First-principles data

Au<sub>4</sub>Zn<sub>3</sub>In (Pmma, orthorhombic) / r²SCAN / V/N 16.7 Å³ per atom
YMgGa (P-62m) / r²SCAN / V/N 22.5 Å³ per atom [expt.: volume = 22.47 Å³/atom (293 K, diffraction)]
Ca3P2 (Ia-3) / r2SCAN+rVV10 / V/N 29.8 Å³ per atom
C<sub>14</sub>H<sub>17</sub>ClN<sub>2</sub>O<sub>3</sub> (P-1, triclinic) / r2SCAN+rVV10 / V/N 9.1 Å³ per atom
ordered Sc<sub>2</sub>Hf<sub>0.5</sub>Zr<sub>0.5</sub> (C2/c, monoclinic) / r²SCAN / V/N 24.2 Å³ per atom
Ca<sub>3</sub>Al<sub>2</sub>Ge<sub>2</sub> (C2/m, monoclinic) / r²SCAN / V/N 25.1 Å³ per atom
Ca<sub>2</sub>BiTaO<sub>6</sub> (P2<sub>1</sub>/m, monoclinic) / r²SCAN / V/N 13.6 Å³ per atom
RbZn<sub>2</sub>(SeO<sub>3</sub>)<sub>2</sub>(OH) (P-1, triclinic) / r²SCAN / V/N 15.2 Å³ per atom
ZrRuIrZn (Pmmm) / r²SCAN / V/N 15.3 Å³ per atom
Mg<sub>6</sub>Ni<sub>5</sub>Rh (Cmmm, orthorhombic) / r²SCAN / V/N 13.8 Å³ per atom
RbLiN<sub>2</sub>H<sub>4</sub>S<sub>2</sub>O<sub>6</sub> (P-1, triclinic) / r²SCAN / V/N 12.0 Å³ per atom [expt.: volume = 12.10 Å³/atom (diffraction)]
Cs<sub>3</sub>NbTeS<sub>3</sub> (R3m, rhombohedral) / r2SCAN+rVV10 / V/N 38.4 Å³ per atom
Dy6Ni2Ga (Immm) / r²SCAN / V/N 24.1 Å³ per atom
AgCu<sub>2</sub>GaS<sub>4</sub> (I-42m, tetragonal) / r²SCAN / V/N 19.2 Å³ per atom
LaCuSn (F-43m, cubic) / r²SCAN / V/N 25.4 Å³ per atom
Ba2NpO3N (Immm) / r²SCAN / V/N 18.3 Å³ per atom